{"formula": "Ba2SrSn2O7", "sg": "I4/mmm, no. 139", "case": "at 10 GPa", "xc": "DFT-HSE06", "calculated smallest direct gap [eV]": 4.905}
{"formula": "Ta3VRh2", "sg": "Fmm2, no. 42", "xc": "DFT-HSE06", "atomic volume [A^3/atom]": 16.3}
{"formula": "CSe2", "sg": "Pbcn, no. 60", "xc": "rVV10", "calculated E_g [eV]": 1.70}
{"formula": "tetragonal rutile VO2", "experiment": "volume 9.77 Å³/atom (diffraction)", "xc": "MACE-MPA-0 (machine-learned potential)", "atomic volume [A^3/atom]": 10.3}
{"formula": "CaPtO3", "sg": "Cmcm, no. 63", "case": "+2.25% shear strain between [100] and [010]", "xc": "GLLB-SC", "directionally averaged hole effective mass (harmonic mean) [m₀]": 2.420}
{"formula": "PtAu2InBi", "sg": "P3m1, no. 156", "xc": "r²SCAN+rVV10", "calculated E_g [eV]": 0.00}
{"formula": "Hf6CuGa2", "sg": "P-62m", "xc": "PET-OMat-S (machine-learned potential)", "formation energy [eV/atom]": -0.28}
{"formula": "Sc3Se2S", "sg": "Immm", "xc": "DFT-r2SCAN", "electronic density of states near the Fermi level (within about 0.2 eV) [states/eV per atom]": 0.511}